VZrC₂ [#166]; PBE; density of states within about 0.2 eV of the Fermi level 0.458 states/eV per atom; mean Fermi velocity 3.916 10⁵ m/s
cubic boron arsenide, (111) biaxial strain, ε = +2.4%; WC; mean electron effective mass 0.31 m_e
NiAs-type TiAs [P63/mmc]; LDA (remark: doubtful); mean Fermi velocity 2.789 10⁵ m/s
RbLaO₂ [#166]; WC; volume 19 Å³/atom; vs experiment: volume 19.82 Å³/atom (diffraction)